Calculated properties

compound  symmetry  method  average volume per atom [A^3/atom]  measured
Bi2O2S  I4/mmm  MACE-MPA-0 (machine-learned potential)  18  -
ordered W0.5Mo0.5C  P-3m1  DFT-PBE  11  -
TiO2  I-42d  DFT-PBEsol  24  TiO2 (P42/mnm): volume = 10.41 Å³/atom (diffraction)
Pt3PdSb8  R-3  DFT-PBE  23  -
K2WCl6  Fm-3m  PET-MAD-S 1.6 (machine-learned potential)  26  -
InGaSb2  Cm  DFT-r2SCAN  32  -
C40 VSi2  P6422  DFT-PBE  13  volume = 12.82 Å³/atom (diffraction)
GePb2  I-4m2  PET-OMAD-S (machine-learned potential)  35  -
CoPdNi  I4mm  MACE-MPA-0 (machine-learned potential)  13  -
ordered Sc0.5In0.5N  R-3m  r²SCAN+D3(BJ)  12  -
W2Nb2SeS3Te4  P3m1  rVV10  24  -
In5Al2GaP3Sb5  Pm  DFT-PBEsol  29  -